Calculated properties

Calculations on Cd at the Cr position (Cd_{Cr}) in Na3CrH6 (R-3) (1 in 7) with hybrid DFT (HSE06) (remark: doubtful: it includes the strain energy of another functional's geometry) yield a substitution energy E_sub of 4.13 eV.

With RS-DDH, we obtain for Au at the Y position (Au_{Y}) (site 4 of 4) in Ba3Y4O9 (R3) (25% Au) (remark: doubtful) a calculated maximum gap around the Fermi energy of 2.996 eV. When undoped Ba3Y4O9 (R3) is measured, the band gap is 5.59 eV (powder, diffuse reflectance).